Formula	Symmetry	System	measured	Theory	Remark	Result
rutile-type RuO2	-	-	-	PET-OMat-S (machine-learned potential)	-	elastic constant C44 115.8 GPa; Poisson's ratio (Hill average) 0.316
3C-SiC	-	-	hole mass = 0.45 m_e (3C)	WC	-	hole mass (harmonic mean over directions) 0.492 m_e
cubic Laves phase ScCo2	-	-	formation enthalpy = -97.5 kJ/mol (give or take 0.022, by direct synthesis calorimetry)	SevenNet-l3i5 (machine-learned potential)	-	formation energy -0.39 eV per atom
Ge3Si5	Amm2, no. 38	-2% isotropic strain within the (100) plane	-	PBE	-	theoretical band gap 0.27 eV
WSSe	P3m1, no. 156	-	-	GFN1-xTB (tight binding)	doubtful: it relaxed to a cell whose proportions differ from the given one's by over 8%	volume 17.9 Å³ per atom
NbSe2 (niobium selenide)	-	isolated sheet	-	PBE	without LO-TO splitting	highest zone-center phonon 285 cm⁻¹
Ga2PAs	P3m1, no. 156	-	-	PBEsol	-	formation energy -0.34 eV per atom
Sn4SeS3	Pm	-	-	LDA	-	hole mass (harmonic mean over directions) 0.317 m_e
Zr2CN	P4/mmm, no. 123	-	-	PBEsol	-	lowest optical phonon at the zone centre (negative if imaginary) 215.5 cm⁻¹
Sc2TaNbO8 (scandium tantalum niobium oxide)	P2, no. 3	-1.2% uniaxial strain parallel to [100]	-	LDA	-	energy relative to the unstrained cell 0.725 meV/atom; uniaxial stress, positive in tension -1.716 GPa
HfSiC2	P-4m2, no. 115	-	-	LAK	doubtful: the gap is so narrow that the bands may be inverted	hole mass (harmonic mean over directions) 0.808 m_e
Mn2Ta2O7 (manganese tantalum oxide)	Fd-3m, no. 227	spins antiparallel between neighbouring (001) planes	-	PBEsol	-	volume 12.1 Å³ per atom
Sr2NbTiO6 (strontium niobium titanium oxide)	P4/mmm, no. 123	-	-	LDA	-	lattice constant a 3.932 Å; lattice constant c 7.851 Å; density 5.637 g/cm³; mean distance to the nearest neighbour 2.105 Å; shortest distance from O to its first shell of neighbours 1.946 Å; longest distance from O to its first shell of neighbours 1.979 Å
Ba2TiVS6 (barium titanium vanadium sulfide)	P-3m1, no. 164	-	-	PBEsol	-	lattice constant a 6.669 Å; lattice constant c 5.576 Å; density 4.375 g/cm³; mean distance to the nearest neighbour 2.559 Å
Pd-Au-Ag-Sn compound Pd4Au3Ag2Sn3	P-3m1, no. 164	+2.4% biaxial strain parallel to (11-20), zero out-of-plane strain	-	r²SCAN	-	density of states within about 0.4 eV of the Fermi level 0.394 states/eV per atom; energy relative to the unstrained cell 13.88 meV/atom; mean in-plane stress, positive in tension 4.972 GPa
InCl3 (indium chloride)	-	isolated sheet	-	PBEsol	-	mean in-plane Young's modulus of the sheet 17.51 N/m
Tl2Ga2Se3Te	P3m1, no. 156	-	-	PBE+D3	doubtful: it includes the strain energy of another functional's geometry	formation energy -0.31 eV per atom
anatase HfO2	-	-	HfO2 (P21/c): volume = 11.53 Å³/atom (diffraction)	SCAN	-	volume 13.7 Å³ per atom
Pb2HfZrO6	P4/mmm	-	-	PBEsol	doubtful	electron effective mass 0.26 electron masses
CdSiSe2	P-6m2, no. 187	-	-	PBEsol	-	density of states within about 0.2 eV of the Fermi level 0.267 states/eV per atom
SnSiC2	P-4m2, no. 115	+3% isotropic strain within the (110) plane	-	GW (G0W0@PBE)	-	theoretical band gap 1.20 eV
Ti2SiGeO8	Imm2, no. 44	-3% isotropic strain within the (001) plane	-	rigid-ion Morse (force field)	-	energy relative to the unstrained cell 26.09 meV/atom; mean in-plane stress, positive in tension -15.25 GPa
Hf3ZrO8 (hafnium zirconium oxide)	P-4m2, no. 115	+0.5% uniaxial strain parallel to [100]	-	PET-OMat-S+D3(BJ) (machine-learned potential)	-	energy relative to the unstrained cell 0.200 meV/atom; uniaxial stress, positive in tension 1.185 GPa
PbBi2Te4 (lead bismuth telluride)	-	isolated sheet	-	PBEsol	-	formation energy -0.24 eV per atom
HfTiV2O8 (hafnium titanium vanadium oxide)	Cmm2, no. 35	+2.4% uniaxial strain parallel to [100]	-	PBE	-	theoretical band gap 0.00 eV
Cu6CdCl8 (copper cadmium chloride)	Fm-3m, no. 225	-	-	PBEsol	doubtful: it includes the strain energy of another functional's geometry	formation energy -0.41 eV per atom
NbN (niobium nitride)	P-62m, no. 189	-	NbN (phase not stated): formation enthalpy = -59 kcal/mol (298 K)	MACE-MPA-0 (machine-learned potential)	-	formation energy -0.96 eV per atom
LaLuAl2O6 (lanthanum lutetium aluminum oxide)	I-42m, no. 121	-	-	MACE-MPA-0 (machine-learned potential)	without LO-TO splitting	highest zone-center phonon 748 cm⁻¹
Ti-W-Al compound TiWAl4	Amm2, no. 38	-	-	PBEsol	doubtful: it includes the strain energy of another functional's geometry	formation energy -0.21 eV per atom
Ge9C	Cm, no. 8	-	-	PBEsol	-	lattice constant a 12.74 Å; lattice constant b 3.856 Å; lattice constant c 9.448 Å; density 5.466 g/cm³; mean distance to the nearest neighbour 2.273 Å; β of the conventional cell 119.4 °
Tl2ClI	P4/mmm	-	-	r²SCAN	-	formation energy -0.97 eV per atom
Cs3RbLi2In2Cl12	R3m, no. 160	-	-	r²SCAN	-	theoretical smallest direct gap 3.989 eV